* VTlF2, (11-20) film, about 10 Å thick (on the ordered crystal's own axes), with Ga for the outermost Tl: DFT (PBEsol) (remark: doubtful) density of states within about 0.2 eV of the Fermi level 0.303 states/eV per atom, spin polarisation near the Fermi level 52.21 %
* Sr3TiO5 (space group I4/mcm), vanadium-for-titanium substitution, substituted fraction x = 1/4: DFT (r2SCAN) net spin moment of the cell 1 μB, largest spin moment on one atom 0.757 μB
* (0 0 1)-oriented La2CrO6 surface (space group C2/c), 4.0 Å thick: r2SCAN+rVV10 electron affinity 2.79 eV
* gamma-InSe (space group R3m), sheet, 1 layer: HSE06+D3 electron affinity 4.10 eV [observed: InSe (layered, R3m): electron affinity = 4.45 eV (few layers)]
* CdSnGe2O7 (space group Imma), neutral oxygen vacancy (site 1 of 4), 44-atom supercell: hybrid DFT (HSE06) mean outward shift of the defect site's first shell of neighbours -0.064 Å, largest shift of a host atom 0.085 Å
* Ba2Au3Zn4Sn (space group C222), cadmium-for-zinc substitution (site 2 of 3), substituted fraction x = 1/12: rev-vdW-DF2 (remark: doubtful: it includes the strain energy of another functional's geometry) substitution energy 0.12 eV
* Ti3MoRh2 (space group P4/mmm): DFT (r2SCAN) lattice constant a 3.118 Å, lattice constant c 9.279 Å, density 8.197 g/cm³, mean distance to the nearest neighbour 2.664 Å, shortest distance between two atoms 2.655 Å
* InAl5As5Sb (space group Cm): DFT-LDA calculated widest gap near the Fermi level 0.744 eV, calculated gap between filled and empty levels 0.744 eV
* Ga3Al4P2As5 (space group R3m), tin-for-arsenic substitution (site 1 of 5), substituted fraction x = 1/15: DFT (r2SCAN) substitution energy 1.96 eV
* Ni3GeSi2 (space group P21/m), (001) surface, 7.9 Å film: hybrid DFT (HSE06) calculated band gap 0.00 eV
* antimony oxysulfide (space group Cmc21): hybrid DFT (HSE06) lattice constant a 3.822 Å, lattice constant b 16.41 Å, lattice constant c 7.084 Å, density 4.840 g/cm³, mean distance to the nearest neighbour 2.312 Å, shortest distance between two atoms 2.111 Å [observed: Sb2OS2 (kermesite, P-1): density = 4.68 g/cm³]
* UNi2As2 (space group P4/nmm): DFT (r2SCAN) density of states within about 0.2 eV of the Fermi level 0.625 states/eV per atom, spin polarisation near the Fermi level 38.14 %, largest spin moment on one atom 2.263 μB
* (1 1 0)-oriented Sc4ZrNi5 surface (space group P4/mmm), 4.4 Å thick: PET-OMat-S (machine-learned potential) surface energy 1.13 J/m²
* BaTiO3 (space group C2/m), (100) surface, 12.9 Å film: HISS (remark: doubtful: it includes the strain energy of another functional's geometry) surface energy 0.32 J/m²
* HfSn3S4Se4 (space group Cm), 2D slab, 1-layer slab: r2SCAN+D3(BJ) ionization potential 6.53 eV
* (11-20)-oriented ZnMoF6 surface (space group R-3), 7.8 Å thick: DFT (PBEsol) calculated band gap 0.00 eV
* Bi3PS3 (space group P21/m): hybrid DFT (HSE06) (remark: doubtful: it includes the strain energy of another functional's geometry) formation energy -0.16 eV per atom
* Sr3Sn2O7 (space group Cmcm), Au substituting for Sn, 1 in 4: hybrid DFT (HSE06) (remark: doubtful) net spin moment of the cell 0.500 μB, largest spin moment on one atom 0.236 μB
* BaRhCoSn2 (space group P4/nmm): r2SCAN+rVV10 density of states within about 0.4 eV of the Fermi level 0.832 states/eV per atom
* L12 Pd3Sn (space group Pm-3m), platinum-for-palladium substitution, substituted fraction x = 1/24: DFT-LDA (remark: doubtful: it includes the strain energy of another functional's geometry) substitution energy 0.10 eV
* MoCr4 (space group I4/m): r2SCAN+rVV10 density of states within about 0.2 eV of the Fermi level 0.642 states/eV per atom
* BiSbSi3S9 (space group P63): PET-MAD-S 1.6 (machine-learned potential) shear modulus (Hill average) 12.35 GPa, Young's modulus (Hill average) 30.69 GPa, highest zone-centre vibration of the computed cell 564.2 cm⁻¹, Poisson's ratio (Hill average) 0.243, longitudinal speed of sound in a polycrystal 3.422 km/s, transverse speed of sound in a polycrystal 1.994 km/s
* (0 0 1)-oriented IrPTe surface (space group P21/c), 9.1 Å thick: DFT (r2SCAN) electron affinity 4.62 eV
* (11-20)-oriented Fe5Si surface (space group P-3m1), 3.9 Å thick: DFT (PBEsol) net magnetic moment 1.88 μB per atom